Compound  Space group  Method  Volume [Å³ per atom]  experiment
AgAsS2  C2/c, monoclinic  r²SCAN  20.6  AgAsS2 (R-3): volume 21.44 Å³/atom (diffraction)
PbNb3S6  P6_3/mcm, hexagonal  r²SCAN  22.0  -